Simulation summary

BaSr3O4 (space group Pm-3m), at a pressure of 4 GPa
functional: N12-SX
calculated Eg^dir: 3.895 eV

GaVO4 (space group I-4), at a pressure of 4 GPa
functional: DFT-HSE06
c lattice constant: 8.187 Å
D_calc: 3.395 g/cm³
nearest-neighbor distance averaged over all atoms: 1.714 Å
shortest center-to-vertex distance in the V coordination polyhedron: 1.693 Å
longest V bond length in the first coordination shell: 1.693 Å
relative volume change: -27.59 %

Rb2CdF6 (space group Fm-3m)
functional: DFT-PBEsol
lowest optical phonon frequency at Γ (imaginary shown as negative): 59.80 cm-1

SrSn4Se2S3 (space group Imm2)
functional: vdW-DF2
enthalpy of formation: -0.90 eV per atom

scheelite LuVO4
functional: DFT-PBEsol
volume per atom: 11.2 Å^3/atom
experiment: LuVO4 (I41/amd): volume = 12.80 Å³/atom (298 K, diffraction)

CaOBr (space group C2/m)
functional: PET-MAD-S 1.6 (machine-learned potential)
volume per atom: 22.6 Å^3/atom

AuPd (space group P-6m2), on the lattice of PtPd
functional: DFT-PBEsol
electronic density of states near the Fermi level (within about 0.2 eV): 0.563 states/eV per atom
avg. Fermi velocity vF: 5.847 10⁵ m/s

Cr3Si-type Nb3Si
functional: TM
volume per atom: 16.4 Å^3/atom
experiment: Nb3Si (Pm-3m): volume = 18.79 Å³/atom (diffraction)

Pd2Ni2GeSi (space group P4mm)
functional: DFT-r2SCAN
volume per atom: 13.0 Å^3/atom

Al2NP (space group P3m1), +1% biaxial strain in the (0001) plane, other dimensions held
functional: DFT-r2SCAN
energy difference ΔE with respect to the unstrained lattice: 2.420 meV atom⁻¹
average in-plane stress (σxx + σyy)/2 (tensile > 0): 2.668 GPa

YLuH4 (space group P4/mmm), 1 + 1 superlattice
functional: DFT-PBEsol
bulk modulus B0: 93 GPa

TaCoSn (space group F-43m), at the lattice parameters of VCoSn
functional: DFT (LDA)
total magnetic moment per atom: 0.00 μB/atom

Ga2Al2As2PSb (space group P2)
functional: DFT-HSE06
enthalpy of formation: -0.45 eV per atom

AlB2N2P (space group I-4m2)
functional: TASK
mh* (harmonic average over directions): 0.365 mₑ

LaAuAlSi2 (space group I4mm)
functional: DFT-PBEsol
calculated energy band gap: 0.00 eV

Zn7Se2Te5 (space group R3m)
functional: PET-MAD-S 1.6 (machine-learned potential)
remark: without LO-TO splitting
highest optical phonon frequency at Γ: 226 cm-1

Hf2WAl3 (space group R-3m)
functional: HISS
electronic density of states near the Fermi level (within about 0.2 eV): 0.408 states/eV per atom
GH: 114.7 GPa
polycrystalline Young's modulus (Hill): 278.0 GPa
second-order elastic constant C11: 296.2 GPa
second-order elastic constant C12: 83.73 GPa
second-order elastic constant C13: 95.27 GPa

Mg2SCl2 (space group R-3m)
functional: r²SCAN+D4
calculated Eg^dir: 5.092 eV

Pb2GeSn (space group Pmm2), at a pressure of 1.5 GPa
functional: DFT-PBEsol
remark: without LO-TO splitting
highest optical phonon frequency at Γ: 203 cm-1

CdZn4Te5 (space group R3m)
functional: DFT-r2SCAN
remark: without LO-TO splitting
highest optical phonon frequency at Γ: 195 cm-1

Li2SnO3 (space group Cmmm)
functional: TM
volume per atom: 10.4 Å^3/atom

K2Li4AsSb (space group Pmm2)
functional: PBEsol+D3(BJ)
calculated Eg^dir: 0.971 eV

ScHf3N4 (space group Cmmm)
functional: DFT-r2SCAN
volume per atom: 11.5 Å^3/atom

Ca2VO3 (space group C2/m)
functional: DFT-r2SCAN
volume per atom: 12.2 Å^3/atom